## gallium scandium oxide GaScO₃ (space group P3m1, trigonal), on the lattice of AlScO3
PBE+D3(BJ) results
computed minimum vertical band gap: 2.058 eV

## potassium hydride KH (space group Fm3̄m, cubic)
GW (G₀W₀@PBE) results
computed minimum vertical band gap: 5.950 eV

## cubic Na₂MoO₄, -1% biaxial strain in the (001) plane
DFT (LDA) results
computed minimum vertical band gap: 4.386 eV
measured: unstrained Na2MoO4 (Fd-3m): optical gap 4.57 eV (absorption edge from [F(R)hv]^2 plot, UV-Vis diffuse reflectance)

## Sn5O6 (space group P21/c)
HSE06@PBE results
computed minimum vertical band gap: 2.526 eV

## Cs2LiVO4 (space group Cmc21), -1% biaxial strain in the (001) plane
DFT (r2SCAN) results
computed minimum vertical band gap: 4.533 eV

## Cd₂Zn₂S₃Se (space group P3m1, trigonal)
GW (G₀W₀@PBE) results
computed minimum vertical band gap: 2.083 eV

## Ge₃Si₃N₈ (space group Cc, monoclinic), at 10 GPa
HSE06@PBE results
computed minimum vertical band gap: 5.550 eV

## Zn₂SSe (space group P4̄m2, tetragonal)
r2SCAN+D3(BJ) results
computed minimum vertical band gap: 2.283 eV

## TaSbO₅ (space group Pm, monoclinic)
GW (G₀W₀@PBE) results
computed minimum vertical band gap: 3.748 eV

## Al₂AsSb (space group P4̄m2, tetragonal)
DFT (r2SCAN) results
computed minimum vertical band gap: 1.053 eV

## Al₃AsSb₂ (space group P4̄m2, tetragonal), +2.25% uniaxial strain along [001]
HSE06@PBE results
computed minimum vertical band gap: 1.337 eV

## NaInTe2 (space group I4/mcm)
DFT-PBE results
computed minimum vertical band gap: 0.759 eV

## magnesium zinc oxide MgZn₅O₆ (space group R3, rhombohedral), +2% biaxial strain in the (0001) plane, other dimensions held
HSE06@PBE results
computed minimum vertical band gap: 2.729 eV

## cubic LaAlO₃ (space group Pm3̄m, cubic)
DFT-PBEsol results
computed minimum vertical band gap: 3.513 eV
measured: LaAlO3 (perovskite, R-3c): band gap 5.6 eV

## CdZnSSe (space group Pmm2), +1.6% uniaxial strain along [001], other dimensions held
r2SCANh results
computed minimum vertical band gap: 1.881 eV
measured: Cd0.5Zn0.5S0.5Se0.5 (wurtzite, P63mc): band gap 2.43 eV (film, 300 K, optical transmission)

## ZrSi₂O₆ (space group C222, orthorhombic), on the lattice of GeSi2O6
DFT (LDA) results
computed minimum vertical band gap: 4.415 eV